- Sr2Cu6P5 (No. 139): DFT (r2SCAN) ρ 5.75 g cm⁻³, formation energy with respect to competing phases 13 meV atom⁻¹, cohesive energy of the solid 3.91 eV per atom, N(EF) 0.19 per eV per atom
- K4SnSe4 (No. 114): DFT (PBE) enthalpy of formation -1.02 eV per atom
- V2O3F4 (No. 46): r2SCAN+U magnetic moment per atom 0.00 μ_B/atom
- GdPdZn (No. 189): DFT (r2SCAN) bulk modulus K 93 GPa
- Si2NH7 (P21): r2SCAN+D4 cell volume per atom 11.1 Å³ per atom
- CrSbF8 (No. 12): r2SCAN+U enthalpy of formation -2.67 eV per atom
- InCrBr3 (No. 15): r2SCAN+rVV10 highest magnetic moment on any atom 3.48 Bohr magnetons, magnetic polarization J 0.00 T, ferromagnetic stabilization energy relative to the lowest competing magnetic order -34 meV per magnetic atom
- cubic Li3Sb: r2SCAN+rVV10 ρ 3.41 g cm⁻³, formation energy with respect to competing phases -76 meV atom⁻¹, cohesive energy of the solid 2.64 eV per atom; vs measured: density 3.34 g/cm³ (β, BiF3 type, X-ray density)
- Sc2Co3Si (No. 194): DFT (PBE) enthalpy of formation -0.61 eV per atom
- MnP-type FeS (No. 62): r2SCAN+rVV10 cell volume per atom 14.5 Å³ per atom; vs measured: FeS (P-62c): volume 15.09 Å³/atom (diffraction)
- PbFCl-type PbIF: r2SCAN+rVV10 cell volume per atom 26.3 Å³ per atom; vs measured: volume 26.33 Å³/atom (293 K, diffraction)
- LiCrS2 (No. 58): r2SCAN+rVV10 highest magnetic moment on any atom 2.68 Bohr magnetons, magnetic polarization J 0.00 T, ferromagnetic stabilization energy relative to the lowest competing magnetic order -15.3 meV per magnetic atom; vs measured: LiCrS2 (phase not stated): ordered moment 2.26 μB (for Cr, 4.2 K)
- Co2TeSe (P-6m2), double counting: fixed, kelvin: 600: PBEsol+DMFT at 600 K with a fixed double counting, paramagnetic charge gap of the paramagnetic DMFT solution 0.0 eV, DMFT mass enhancement 1/Z 2.5, Sommerfeld parameter γ per f.u. in dynamical mean-field theory (DMFT) 24.4 mJ/(mol K²), DMFT long-time local moment along one axis in the paramagnetic state, maximum over sites 0.7 Bohr magnetons, largest DMFT instantaneous local moment m_inst along the spin quantisation axis 1.54 Bohr magnetons
- LiCdGe (No. 187): DFT (r2SCAN) enthalpy of formation -0.21 eV per atom
- TlBa2RuO6 (C2/m): DFT (r2SCAN) ρ 7.74 g cm⁻³, formation energy with respect to competing phases -22 meV atom⁻¹, cohesive energy of the solid 4.87 eV per atom
- SrAlBO4 (No. 14): DFT (r2SCAN) cell volume per atom 11.5 Å³ per atom
- VOF3 (Imm2): r2SCAN+D4 enthalpy of formation -2.87 eV per atom
- Rb3NiPd2F9 (No. 123): r2SCAN+U cell volume per atom 15.1 Å³ per atom
- Rb2KMoF6 (No. 225): DFT (r2SCAN) enthalpy of formation -2.91 eV per atom
- NaIO3 (R3c): r2SCAN with spin-orbit coupling Rashba parameter at the conduction band minimum (r2SCAN) 0.57 eV Å, valence-band-edge valley splitting calculated with r²SCAN 0.000 meV
- V2FeP3 (No. 167): DFT (r2SCAN) magnetic moment per atom 0.00 μ_B/atom
- Zr3Ni2Be4 (No. 12): DFT (r2SCAN) ρ 5.75 g cm⁻³, formation energy with respect to competing phases 77 meV atom⁻¹, cohesive energy of the solid 4.88 eV per atom, N(EF) 0.67 per eV per atom
- K2Sn(NH2)6 (No. 148): DFT (r2SCAN) cell volume per atom 11.0 Å³ per atom
- K2SbAs3Te2 (No. 2): hybrid DFT (HSE06) theoretical smallest valence-to-conduction band separation at the same k-point 1.41 eV, theoretical E_gap with SO coupling 1.26 eV